First-principles data

We ran HSE on ZnCd4S5 (I-4m2, #119) and found that its optical absorption threshold at 10 per micron is 3.550 eV, its 589 nm reflectivity is 17.58 %, its 589 nm refractive index is 2.444, its 193 nm refractive index is 3.017 and its extinction coefficient at 193 nm is 1.200. When CoCaF5 (Immm, #71) is calculated with HSE, the largest atomic spin magnetic moment is 3.303 μ_B. We ran PET-OMat-S (machine-learned potential) on NiAuAgSb (P3m1, #156) (remark: without LO-TO splitting) and found that its highest phonon wavenumber at q = 0 (without LO–TO splitting) is 226 cm⁻¹. We ran BEEF-vdW on Ga5N2PSb2 (R3m, #160) (pressure: 10 GPa) and found that its volume is 17.1 A^3/atom. We ran MACE-MPA-0 (machine-learned potential) on Sn3TiO8 (Immm, #71) (biaxial ε_∥ = -2%, (001) plane) and found that its volume is 11.7 A^3/atom. When NiPdBa2Sb2 (P-6m2, #187) is calculated with HSE, the formation enthalpy is -0.88 eV per atom. We ran TPSSh on manganese dibromide (C2/m, #12) and found that its theoretical E_g is 3.38 eV. In experiments on MnBr2 (P-3m1), the band gap is 5.1 eV (film, 2 layers, 1.7 K, scanning tunnelling spectroscopy). When Mo3W2Ta (I4/mmm, #139) is calculated with optB88-vdW (remark: doubtful: it includes the strain energy of another functional's geometry), the formation enthalpy is -0.09 eV per atom. When RhTa4 (I4/m, #87) (+3% biaxial strain parallel to (001), zero out-of-plane strain) is calculated with BEEF-vdW, the density of electronic states g(E) within roughly 0.2 eV on either side of the Fermi level is 0.838 states/eV per atom. When Ni3PtPdCo3 (Fmmm, #69) is calculated with GGA-PBEsol, the density of electronic states g(E) within roughly 0.4 eV on either side of the Fermi level is 1.260 states/eV per atom, the spin polarisation in the vicinity of the Fermi level is -65.78 % and the largest atomic spin magnetic moment is 1.812 μ_B. When niccolite (nickel arsenide) (+3% biaxial strain parallel to (10-10), zero out-of-plane strain) is calculated with r²SCAN (remark: without LO-TO splitting), the highest phonon wavenumber at q = 0 (without LO–TO splitting) is 243 cm⁻¹. When GaIrV3Te8 (R3m, #160) is calculated with SevenNet-0 (machine-learned potential) (remark: without LO-TO splitting), the highest phonon wavenumber at q = 0 (without LO–TO splitting) is 231 cm⁻¹. We ran r²SCAN on HfCoSi (Pnma) (+2.4% biaxial strain in the (001) plane) and found that its d_max from Hf to its first coordination shell is 3.339 Å and its out-of-plane strain ε_⊥ for the (001) orientation is -2.038 %. When K3SiTe3 (C2/m, #12) is calculated with r²SCAN, the formation enthalpy is -0.99 eV per atom. We ran r2SCAN+D3(BJ)-ATM on LiH4PCO3 (P21/c, #14) (-1.2% uniaxial strain parallel to [010]) (remark: doubtful) and found that its hole eff. mass (directional harmonic avg.) is 4.337 mₑ. When Ni2IrSi4 (R-3m, #166) is calculated with r²SCAN, the theoretical E_g is 0.00 eV. We ran HSEsol on C18H12N2O2 (C2, #5) and found that its theoretical min. direct gap is 3.770 eV. When C22H14N2 (P21/c, #14) (pressure: 4 GPa) is calculated with TASK, the hole eff. mass (directional harmonic avg.) is 1.877 mₑ. We ran HSE on TaNb2Mo3 (I4/mmm) and found that its density of electronic states g(E) within roughly 0.4 eV on either side of the Fermi level is 0.593 states/eV per atom. When NiCo2Fe (I4/mmm, #139) is calculated with GGA-PBEsol, the density of electronic states g(E) within roughly 0.2 eV on either side of the Fermi level is 0.977 states/eV per atom, the mean magnitude of the group velocity on the Fermi surface is 3.097 10⁵ m/s, the spin polarisation in the vicinity of the Fermi level is -64.45 %, the largest atomic spin magnetic moment is 2.506 μ_B, the E_MAE (easy axis > 0) is 0.005 meV/atom and the K_u is 0.069 MJ/m³. When WFeIr6 (P4/mmm) is calculated with HSE, the net magnetic moment μ is 0.00 μB per atom. We ran N12 on Zn2AgHf (Fm-3m, #225) and found that its elastic stiffness coefficient c44 is 55.81 GPa, its isotropic Poisson ratio (VRH) is 0.334, its polycrystalline P-wave velocity is 3.971 km s⁻¹, its transverse acoustic velocity v_T in polycrystalline form is 1.984 km s⁻¹ and its Debye temperature from elastic constants is 261.4 K. We ran r²SCAN on CrNbSi3C5 (P3m1, #156) and found that its density of electronic states g(E) within roughly 0.2 eV on either side of the Fermi level is 0.263 states/eV per atom, its spin polarisation in the vicinity of the Fermi level is 17.24 % and its largest atomic spin magnetic moment is 2.183 μ_B. When Cd3Mn9CN2 (P-3m1, #164) is calculated with r²SCAN, the density of electronic states g(E) within roughly 0.4 eV on either side of the Fermi level is 0.346 states/eV per atom, the spin polarisation in the vicinity of the Fermi level is -46.63 % and the largest atomic spin magnetic moment is 3.412 μ_B.